Computed values

| compound | symmetry | system | method | remark | result | expt. |
|---|---|---|---|---|---|---|
| L12 TiCo3 | Pm-3m | -0.75% uniaxial strain along [111] | PBEsol | doubtful | a 3.526 angstrom; ρ_calc 8.511 g/cc; first-shell Ti bond distance (max.) 2.495 angstrom; mean strain normal to the load axis -0.506 % | unstrained TiCo3 (Pm-3m): a = 3.612 Å (295 K) |
| Ti2ZrMoTe8 | P2/m | - | r2SCAN+rVV10 | doubtful | arithmetic mean of the Voigt and Reuss shear moduli 19.98 GPa; E_Hill 49.29 GPa; ν_H 0.234 | - |
| Sr₃Al₃Si₂SbO₁₄ | P321 | +1.5% biaxial strain in the (0001) plane, other dimensions held | HSE06 | - | calculated direct band gap 5.867 eV; strain energy 4.060 meV atom⁻¹; mean in-plane normal stress in the tension-positive convention 3.478 GPa | - |
| Sn₁₃C | I4̄m2 | at 4 GPa | r²SCAN | - | volume 30.0 Å³ per atom | - |
| MgZnSn | P63/mmc | - | LDA | - | volume 19.3 Å³ per atom | - |
| SnGe₂S₃ | P2₁/m | on the lattice of SnGe2Se3 | HSE06 | - | calculated band-gap energy 0.84 eV | - |
| MnFe3Ga4 | P4/mmm | - | PBEsol | - | density of states within about 0.2 eV of the Fermi energy 0.967 states/eV per atom; DOS spin polarization near E_F -64.58 %; maximum atom-resolved spin moment 2.221 Bohr magnetons; magneto-crystalline anisotropy energy per atom (positive values indicate an easy axis) 0.045 meV atom⁻¹; magnetocrystalline anisotropy constant K (K > 0 for an easy axis) 0.614 MJ/m³; atomic orbital magnetic moment (most magnetic element) 0.036 Bohr magnetons | - |
| Ni₃AuSn₂ | P6/mmm | P6/mmm order with 67% unlike pairs | r²SCAN | - | volume 16.7 Å³ per atom | - |
| Cu₃Ni₂AgIn₂ | R3m | - | PBEsol | - | density of states within about 0.2 eV of the Fermi energy 0.426 states/eV per atom | - |
| PtAl4Si | P4/mmm | - | LDA | - | E_f -0.48 eV per atom | - |
| Ga₂Al₂N₃Sb | R3m | - | PBEsol | - | calculated band-gap energy 0.00 eV | - |
| Au₂CdSnS₄ | I4̄2m | - | r²SCAN | - | ρ_calc 6.476 g/cc; mean nearest-neighbour distance 2.474 angstrom; a 5.792 angstrom; ⟨d_NN⟩ (Au site, 4-fold coordination) 2.500 angstrom | - |
| AuCoS₂ | R3̄m | - | r²SCAN | - | Debye temperature derived from elastic moduli 322.6 K | - |
| Hg2SO4 | P2/c | -2.4% uniaxial strain along [010] | HSE06@PBE | - | calculated band-gap energy 2.99 eV | - |
| ordered GaTe₀.₅S₀.₅ | P3̄m1 | - | HSE06+D3 | - | a 3.839 angstrom; c 33.02 angstrom; ρ_calc 4.714 g/cc; mean nearest-neighbour distance 2.463 angstrom; minimum first-shell distance around S 2.407 angstrom; first-shell S bond distance (max.) 2.408 angstrom | - |
| triclinic silver dimolybdate | - | +2% biaxial strain in the (100) plane, other dimensions held | HSE06 | - | calculated band-gap energy 3.61 eV | unstrained Ag2Mo2O7 (P-1): band gap 2.63 eV (diffuse reflectance) |
| Li2RhGa | F-43m | - | HSE06 | - | density of states within about 0.2 eV of the Fermi energy 0.268 states/eV per atom; mean carrier speed at the Fermi energy 9.626 10⁵ m/s | - |
| BeCuGaS3 | Cc | on the lattice of BeCuGaSe3 | HSE06 | - | calculated direct band gap 2.117 eV | - |
| A15 Mo₃Al | Pm3̄n | +2% uniaxial strain along [111] | HSE06 | - | density of states within about 0.2 eV of the Fermi energy 0.364 states/eV per atom | - |
| C₃H₆N₈ | P1̄ | at 1 GPa | HSEsol | - | m_e* 3.90 mₑ | - |
| CaCdOS | P6₃mc | +1% uniaxial strain along [0001] | HSE06 | - | calculated direct band gap 2.775 eV | - |
| C7H5Cl2NO2 | P-1 | - | RS-DDH | - | calculated direct band gap 5.110 eV | - |
| magnetite (ferroferric oxide) | Fd3̄m | +1.5% shear strain between [110] and [001] | PBEsol | - | density of states within about 0.4 eV of the Fermi energy 0.507 states/eV per atom; DOS spin polarization near E_F -67.12 %; maximum atom-resolved spin moment 3.499 Bohr magnetons; strain energy 0.379 meV atom⁻¹; shear stress τ 0.927 GPa | unstrained Fe3O4 (Fd-3m): ordered moment 3.82 μB (for Fe, A site, polarized neutron diffraction) |
| Rb₂LiAlH₆ | Fm3̄m | - | PBEsol | - | bulk modulus K 31 GPa | - |